First-principles data

Within GGA-PBEsol, cubic PbBiIn2Zr12 (space group #202) is found to have an enthalpy of formation of -0.26 eV atom⁻¹.
monoclinic Hf2Ru2C3 (space group #12) (uniaxial strain ε = +0.75% along [001]) was studied in PBEsol+DMFT, where its maximum PM-phase persistent d-shell moment equals 0.107 μ_B, its largest equal-time local magnetic moment of any d shell equals 1.554 μ_B and its quasi-particle mass in units of the bare band mass equals 1.085.
Within r²SCAN, Bi2Se2Te (space group I4/mmm) is found to have a D(E) averaged from about 0.2 eV below to about 0.2 eV above EF of 0.293 states/eV per atom.
Within TASK, monoclinic In5BAs6 (space group #6) is found to have an optical transition energy (median) of 4.175 eV.
As measured, MoP (P-6m2) has a volume of 14.35 Å³/atom (diffraction). Within GGA-PBEsol, hexagonal MoP is found to have a cell volume per atom of 14.1 Å³ per atom.
Experimentally, NO2 (P21/c) at ambient pressure has a volume of 13.54 Å³/atom (228 K, diffraction). Within DFT-LDA, NO2 (space group P-1) (at 3 GPa) is found to have a cell volume per atom of 9.7 Å³ per atom.
cubic LiPd2Mn (space group #225) was studied in PBEsol+DMFT, where its maximum PM-phase persistent d-shell moment equals 4.014 μ_B and its largest equal-time local magnetic moment of any d shell equals 4.093 μ_B.
Within HSE, hexagonal FeRbI3 (space group #194) (parallel spins) is found to have a largest local magnetic moment (spin contribution) of 3.563 μ_B.
monoclinic Y2SSe2 (space group #12) was studied in GW (G0W0@r²SCAN), where its calculated direct gap Eg,dir equals 3.108 eV.
rhombohedral Be4Hg3S3Te4 (space group #160) was studied in r²SCAN, where its cell volume per atom equals 24.0 Å³ per atom.
Within HSE, cubic Cd2AgSc (space group #225) is found to have a D(E) averaged from about 0.2 eV below to about 0.2 eV above EF of 0.343 states/eV per atom and an average electron speed at the Fermi level of 7.144 10⁵ m/s.
Within MACE-MPA-0+D3(BJ) (machine-learned potential), SrYAuS3 (space group P21/m) is found to have an enthalpy of formation of -1.69 eV atom⁻¹.
Within GW (G0W0@HSE06), orthorhombic C2Cl4N3P (space group #63) (under 4 GPa pressure) is found to have a calculated VBM–CBM gap of 5.92 eV.
trigonal InNbTaSi (space group #164) was studied in r²SCAN (remark: without LO-TO splitting), where its highest Γ-point phonon frequency equals 446 cm⁻¹.
rhombohedral AlMo4W2Ti (space group #166) (R-3m-ordered, unlike-pair fraction 100%) was studied in rMS-RPBEl, where its D(E) averaged from about 0.4 eV below to about 0.4 eV above EF equals 0.791 states/eV per atom.
Within r²SCAN-L, LuGa2Al2 (space group I4/mmm) is found to have a cell volume per atom of 18.3 Å³ per atom.
Within GGA-PBEsol, MgPbS2 (space group Pmc21) (remark: without LO-TO splitting) is found to have a highest Γ-point phonon frequency of 355 cm⁻¹.
orthorhombic MnNiY (space group #51) was studied in TM, where its D(E) averaged from about 0.2 eV below to about 0.2 eV above EF equals 1.291 states/eV per atom.
Within HISS, monoclinic C4H6 (space group #12) is found to have an electron effective mass of 0.65 mₑ.
tetragonal NaBSe2 (space group #122) (constrained to the AgBSe2 lattice) was studied in GGA-PBEsol, where its average nearest-neighbor distance ⟨dNN⟩ equals 2.199 Å and its ⟨dNN⟩ (Na site, 4-fold coordination) equals 2.652 Å.
tetragonal Sn4SSe2Te (space group #99) (constrained to the Pb4SSe2Te lattice) was studied in GGA-PBEsol, where its average nearest-neighbor distance ⟨dNN⟩ equals 2.847 Å and its avg. 1NN shell distance (Sn site) equals 3.064 Å.
CdMn2Rh3 (space group P4/mmm) was studied in GGA-PBEsol, where its D(E) averaged from about 0.2 eV below to about 0.2 eV above EF equals 0.831 states/eV per atom, its spin polarization P close to the Fermi level equals 66.21 % and its largest local magnetic moment (spin contribution) equals 3.168 μ_B.
Within PET-MAD-S 1.6 (machine-learned potential), trigonal NbSi2O6 (space group #162) (uniaxial strain ε = +1.5% along [0001]) is found to have an E_strain of 2.013 meV atom⁻¹ and a uniaxial normal stress (compression negative) of 4.647 GPa.
trigonal Mo2WS2Te4 (space group #156) (uniaxial strain ε = +2% along [11-20]) was studied in PBEsol+DMFT, where its maximum PM-phase persistent d-shell moment equals 0.066 μ_B, its largest equal-time local magnetic moment of any d shell equals 1.770 μ_B and its quasi-particle mass in units of the bare band mass equals 1.045.